Experiment gives unstrained Li3TaO4 (alloy, Fm-3m) a band gap of 4.65 eV.
Task: estimate the HSE06 hybrid DFT result for Li₃TaO₄ (lithium orthotantalate) (space group #12) (+1% biaxial strain in the (001) plane).
Answer: calculated VBM–CBM gap 3.91 eV

When Se (P3121) is measured, the band gap is 1.8 eV (298 K).
Task: estimate the HSE06+D3(BJ) result for Se (space group I4/mmm) (remark: doubtful: the cell's symmetry or starting geometry may have kept it from a lower structure).
Answer: calculated VBM–CBM gap 0.00 eV

Task: estimate the rSCAN result for Ir1 Pt1 (space group #129).
Answer: calculated VBM–CBM gap 0.00 eV

As measured, unstrained AgInO2 (α, delafossite, R-3m) has a band gap of 1.92 eV.
Q: What does HSE06 hybrid DFT give for delafossite silver indium oxide (space group #166) (-1% uniaxial strain along [11-20])?
A: The calculated VBM–CBM gap is 1.62 eV.

Task: estimate the GLLB-SC result for tetragonal silicon disulfide (space group #122) (+1.6% biaxial strain in the (110) plane, other dimensions held).
Answer: calculated VBM–CBM gap 5.50 eV

Q: What does PBE0 give for Ag3 Hg2 In3 Te8 (space group #81)?
A: The calculated VBM–CBM gap is 1.28 eV.

Task: estimate the TM result for Al2 As1 Sb1 (space group #156) (+0.5% biaxial strain in the (0001) plane).
Answer: calculated VBM–CBM gap 0.55 eV

Task: estimate the PBE0 result for Bi4 Cd1 Sr4 Zn1 (space group #8) (+3.6% biaxial strain in the (001) plane) (remark: doubtful).
Answer: calculated VBM–CBM gap 0.74 eV

Task: estimate the DFT (PBEsol) result for Ag3 Au1 Ca2 (space group #166) (on the lattice of Ca2Pd3Au).
Answer: calculated VBM–CBM gap 0.00 eV

In experiments on AlSb (F-43m), the band gap is 1.65 eV (300 K).
Q: What does SCAN+rVV10 give for AlSb (aluminum antimonide) (space group #216)?
A: The calculated VBM–CBM gap is 1.35 eV.

Q: What does HSE06 hybrid DFT give for Ca1 F6 Pd1 (space group #225)?
A: The calculated VBM–CBM gap is 4.49 eV.

Q: What does r2SCAN meta-GGA give for As2 Ga5 P1 Sb2 (space group #160)?
A: The calculated VBM–CBM gap is 0.00 eV.